DFT results

Calculations on LaInSi2 [P-3m1] with DFT-PBEsol yield a volume per atom of 22.9 Å3/atom.
With DFT-PBEsol, we obtain for BaSr2MgTe4 [Cmmm] a volume per atom of 34.7 Å3/atom.
With DFT-r2SCAN, we obtain for GeSi5 [Imm2] (at 4 GPa) a volume per atom of 19.7 Å3/atom.
With DFT (LDA), we obtain for NbHfTaC3 [Imm2] a volume per atom of 11.1 Å3/atom.
With SCAN, we obtain for WVSiGe3 [Amm2] a volume per atom of 14.2 Å3/atom.
Calculations on NbTi2Ru3 [P4/mmm] with PET-OMAD-S (machine-learned potential) yield a volume per atom of 14.5 Å3/atom.
With DFT (LDA), we obtain for BaLaAu2As2 [P-3m1] a volume per atom of 24.3 Å3/atom.
Calculations on TiTaMnPt [F-43m] with DFT-PBEsol yield a volume per atom of 14.8 Å3/atom.
With r²SCAN+D3(BJ), we obtain for ZrPd2Au [Fmmm] a volume per atom of 16.4 Å3/atom.
Calculations on HfTi2IrAu2Al3 [Amm2] with r²SCAN+SOC yield a volume per atom of 16.8 Å3/atom.
With r²SCAN+rVV10, we obtain for In2ZrF6 [P-3m1] a volume per atom of 17.5 Å3/atom.
With DFT-PBEsol, we obtain for La2Rh [R-3m] (-0.8% biaxial strain in the (0001) plane) (remark: doubtful: it relaxed to a cell whose proportions differ from the given one's by over 8%) a volume per atom of 29.5 Å3/atom.
In the lab, ScSb (Fm-3m) at ambient pressure shows a volume of 25.14 Å³/atom (diffraction). With DFT-r2SCAN, we obtain for ScSb (scandium antimonide) [P6_3/mmc] (at 2 GPa) a volume per atom of 25.3 Å3/atom.
Calculations on Zr4ZnGa [I422] with DFT (LDA) yield a volume per atom of 18.9 Å3/atom.
With SevenNet-l3i5 (machine-learned potential), we obtain for Hf2NbAlC4 [Pmmm] a volume per atom of 11.7 Å3/atom.
Calculations on MgHg3O4 [I4/mmm] with DFT-PBEsol yield a volume per atom of 13.4 Å3/atom.
Calculations on Cd2Zn3O5 [Cm] (-1.2% uniaxial strain along [100]) with PET-MAD-S 1.6 (machine-learned potential) yield a volume per atom of 13.3 Å3/atom.
With DFT-r2SCAN, we obtain for cristobalite-like germanium diselenide [I-42d] a volume per atom of 28.2 Å3/atom.
With DFT-HSE06, we obtain for BaSrTiTe2Se2 [P2_1] a volume per atom of 34.6 Å3/atom.
With SOGGA, we obtain for CaAl2Se4 [I-4] (remark: doubtful: it relaxed to a cell whose proportions differ from the given one's by over 8%) a volume per atom of 24.7 Å3/atom.
Calculations on Al2SeS [R3m] with DFT (LDA) yield a volume per atom of 22.3 Å3/atom.
Calculations on CaRhPtO6 [P312] with DFT-HSE06 yield a volume per atom of 12.8 Å3/atom.
With DFT-HSE06, we obtain for MgZr2Rh [P4mm] (at 1.5 GPa) a volume per atom of 19.3 Å3/atom.
Experiment gives NbSe2 (P63/mmc) a volume of 21.44 Å³/atom (diffraction). With vdW-DF-cx, we obtain for 2H-niobium diselenide a volume per atom of 22.4 Å3/atom.
With DFT-r2SCAN, we obtain for Nb4CuIn [I422] a volume per atom of 17.8 Å3/atom.
Calculations on Cu3Sc3SiSe8 [P-4] (-2.4% biaxial strain in the (001) plane) with DFT-PBEsol yield a volume per atom of 23.5 Å3/atom.
With DFT-r2SCAN, we obtain for Rb4PdPtH4 [Cmmm] a volume per atom of 23.4 Å3/atom.
With MACE-MPA-0 (machine-learned potential), we obtain for Hf3TiC4 [Cmmm] a volume per atom of 12.1 Å3/atom.
Calculations on Ni3Cu [R-3m] with DFT-PBEsol (remark: doubtful: it relaxed to a cell whose proportions differ from the given one's by over 8%) yield a volume per atom of 10.6 Å3/atom.
Calculations on HfSe2Br2 [C2/m] with r²SCAN+D3(BJ) yield a volume per atom of 27.2 Å3/atom.
With PET-OMAD-S+D3(BJ) (machine-learned potential), we obtain for ZnCd3Se4 [P-43m] a volume per atom of 25.8 Å3/atom.
Calculations on Ba2RuRhGe2 [P-4m2] with PET-MAD-S 1.6 (machine-learned potential) yield a volume per atom of 25.7 Å3/atom.